formula & space group & system & experiment & functional & remark & result \\
\hline
ruthenium metal & - & +0.75% biaxial strain in the (10-10) plane & - & PET-OMAD-S (machine-learned potential) & - & total energy per atom referenced to zero strain 3.038 meV per atom; mean in-plane normal stress in the tension-positive convention 4.833 GPa \\
manganese monosulfide & Fm-3m, no. 225 & - & ordered moment = 5 μB (α, for Mn, low temperature, neutron diffraction) & DFT (PBE) & not the ground state & density of electronic states g(E) within roughly 0.2 eV on either side of the Fermi level 0.601 states/eV per atom; mean Fermi velocity ⟨v$_{F}$⟩ 5.754 10⁵ m/s; spin polarization ratio near the Fermi energy -18.62 %; maximum local spin moment 3.942 μ_B \\
ordered Cd$_{0.2}$Hg$_{0.8}$Se & I-4m2, no. 119 & - & - & r2SCANh & - & calculated minimum direct band gap 0.160 eV \\
silver(I) sulfide & Cmcm, no. 63 & -1% biaxial strain in the (001) plane & unstrained Ag2S (β, acanthite, P21/c): density = 7.326 g/cm³ & DFT (PBEsol) & - & lattice parameter a 4.620 Å; lattice parameter b 6.851 Å; lattice parameter c 7.311 Å; mass per unit volume 7.113 g/cm^3; average nearest-neighbor distance 2.415 Å; d$_{min}$(Ag–first shell) 2.397 Å \\
ZrMoN$_{2}$ & P4/mmm, no. 123 & - & - & MACE-MPA-0 (machine-learned potential) & - & bulk modulus K 283 GPa \\
Sn$_{2}$SiGe$_{7}$C$_{10}$ & C2, no. 5 & - & - & DFT (PBE) & - & d$_{min}$(Ge–first shell) 2.001 Å; maximum first-shell bond length around germanium 2.026 Å \\
zinc phosphide & Pn-3m, no. 224 & on the lattice of Zn3As2 & - & SCAN & doubtful & density of electronic states g(E) within roughly 0.2 eV on either side of the Fermi level 0.100 states/eV per atom \\
aluminium niobate & P-4m2, no. 115 & - & - & PET-OMAD-S (machine-learned potential) & - & V/N 9.8 Å^3/atom \\
SnSi$_{5}$Ge$_{6}$ & Pm, no. 6 & +0.8% uniaxial strain along [100] & - & r2SCAN meta-GGA & - & hole effective mass (harmonic mean over directions) 0.140 mₑ; total energy per atom referenced to zero strain 0.614 meV per atom; uniaxial stress (+ tensile, − compressive) 1.162 GPa \\
In$_{2}$GaAlO$_{6}$ & R3, no. 146 & +1.6% biaxial strain in the (0001) plane & - & PBE0@PBE & - & calculated minimum direct band gap 4.138 eV \\
YGa$_{3}$ & Pm-3m, no. 221 & - & - & DFT (PBEsol) & without LO-TO splitting & highest phonon wavenumber at q = 0 (without LO–TO splitting) 212 cm⁻¹ \\
SnSiWO$_{6}$ & R3, no. 146 & - & - & rev-vdW-DF2 & - & ΔH$_{f}$ -2.08 eV per atom \\
ZnSiO3 & C2/m & +3% uniaxial strain along [010], other dimensions held & - & DFT (PBE) & - & average nearest-neighbor distance 1.779 Å; d$_{min}$(Si–first shell) 1.671 Å; maximum first-shell bond length around silicon 2.025 Å \\
ScInSiGeO$_{7}$ & C2, no. 5 & C2 order with 0% unlike pairs & - & r2SCAN meta-GGA & - & ΔE relative to the P1 configuration 0.177 meV per atom \\
Al$_{2}$InGaO$_{6}$ & R3, no. 146 & at 6 GPa & - & BLYP+D3 & - & calculated band gap 3.08 eV \\
MoReS$_{2}$Se$_{2}$ & P3m1, no. 156 & at 1.5 GPa & - & optB88-vdW & - & density of electronic states g(E) within roughly 0.2 eV on either side of the Fermi level 0.578 states/eV per atom \\
Rb$_{3}$NbSe$_{4}$ & I-42m, no. 121 & - & - & DFT (PBE) & - & V/N 46.9 Å^3/atom \\
Al2NP & P3m1 & -2.25% biaxial strain in the (10-10) plane, other dimensions held & - & MACE-MPA-0 (machine-learned potential) & - & total energy per atom referenced to zero strain 14.45 meV per atom; mean in-plane normal stress in the tension-positive convention -7.029 GPa \\
LaAl2ScO6 & P3m1 & - & - & WC & - & average electron effective mass 0.43 mₑ \\
IrAl$_{5}$ & R-3c, no. 167 & +1.6% biaxial strain in the (0001) plane & - & RPBE & - & V/N 15.5 Å^3/atom \\
ordered Hf$_{0.5}$Zr$_{0.5}$C & R-3m, no. 166 & at 2.5 GPa & - & DFT (PBE) & - & V/N 12.7 Å^3/atom \\
B20 cobalt monosilicide & - & - & highest zone-centre phonon = 423.4 cm⁻¹ (B20 cubic, single crystal, 40 K, inelastic neutron scattering) & DFT (PBEsol) & without LO-TO splitting & highest phonon wavenumber at q = 0 (without LO–TO splitting) 441 cm⁻¹ \\
Ni$_{3}$Pb$_{2}$ & R-3m, no. 166 & - & - & DFT-LDA & - & density of electronic states g(E) within roughly 0.2 eV on either side of the Fermi level 0.709 states/eV per atom \\
β-tridymite silicon dioxide & P6$_{3}$/mmc, no. 194 & at 6 GPa & SiO2 (amorphous, fused silica) at ambient pressure: band gap = 9.0 eV (298 K) & DFT-LDA & - & calculated band gap 5.43 eV \\
La$_{3}$Si$_{2}$ & P4/mbm, no. 127 & at 2 GPa & - & optB86b-vdW & - & density of electronic states g(E) within roughly 0.2 eV on either side of the Fermi level 1.090 states/eV per atom \\
FeCoPtNi & Pmmm, no. 47 & -0.75% biaxial strain in the (001) plane & - & DFT (PBE) & - & maximum first-shell bond length around nickel 2.615 Å; ε$_{⊥}$ (normal to the (001) plane) 0.700 % \\
CdP$_{2}$SnS$_{6}$ & R-3, no. 148 & R-3 order with 0% unlike pairs & - & PET-OMat-S (machine-learned potential) & doubtful: it includes the strain energy of another functional's geometry & ΔH$_{f}$ -0.36 eV per atom \\
ZnGeO$_{2}$ & P4/nmm, no. 129 & - & - & rev-vdW-DF2 & - & V/N 13.6 Å^3/atom \\
HfSi$_{3}$O$_{8}$ & C2/m, no. 12 & - & - & DFT (PBEsol) & - & ΔH$_{f}$ -2.90 eV per atom \\
actinium triiodide & P6$_{3}$/m, no. 176 & - & - & HSE06 hybrid DFT & - & calculated minimum direct band gap 3.748 eV \\
TiWAl$_{2}$Co$_{2}$ & Imm2, no. 44 & - & - & WC & - & density of electronic states g(E) within roughly 0.4 eV on either side of the Fermi level 1.175 states/eV per atom \\
PbAl$_{2}$SnO$_{6}$ & Fm-3m, no. 225 & - & - & PET-OMat-S (machine-learned potential) & - & longitudinal sound velocity v$_{l}$ (polycrystalline) 5.897 km/s; polycrystalline transverse sound velocity 3.260 km/s; θ$_{D}$^el 488.3 K \\